| Crystal | Space group | System | Method | Result | measured |
|---|---|---|---|---|---|
| corundum-type In2O3 | - | - | DFT (PBEsol) | calculated largest gap near E_F 1.095 eV; calculated ε(lowest unoccupied) − ε(highest occupied) 1.095 eV | optical gap = 3.7 eV (corundum (α)) |
| Pb5SnSe6 | C2/m | - | PET-OMAD-S (machine-learned potential) | average volume per atom 28 Å³/atom | - |
| KAg3Se2 | C2/m | - | DFT (r2SCAN) | mean separation ⟨d⟩ between potassium and its 18 closest neighbors 3.846 Å | - |
| orthorhombic SiGe | Pmm2 | C dopant on a Ge site (C_Ge) (site 3 of 4), 1 in 12 | GFN1-xTB (tight binding) | calculated largest gap near E_F 0.234 eV; calculated ε(lowest unoccupied) − ε(highest occupied) 0.234 eV | Si0.5Ge0.5 (alloy, amorphous): optical gap = 1.43 eV (film, hydrogenated a-Si,Ge:H, about 50 at.% Ge, magnetron sputtered, Tauc plot) |
| keatite (SiO2) | P43212 | (001) surface, 4.6 Å film | PW91 | calculated minimum direct band gap 1.829 eV | bulk SiO2 (P42/mnm): optical gap = 8.75 eV (single crystal, 290 K, optical absorption threshold) |
| tetragonal Au2LaSi2 | I4/mmm | Pt dopant on an Au site (Pt_Au), 1 in 10 | DFT (PBE) | density of states within about 0.4 eV of the Fermi energy 0.311 states/eV per atom | - |
| rhombohedral AlSc2Y2N5 | R-3m | neutral Sc monovacancy (V_Sc), 30-atom cell, from the pure elements | PET-OMat-S+D3(BJ) (machine-learned potential) | formation energy 9.9 eV | - |
| rhombohedral ZrHfCN (11-20) surface | R3m | 8.1 Å film | DFT (PBEsol) | calculated E_g 0.0 eV | - |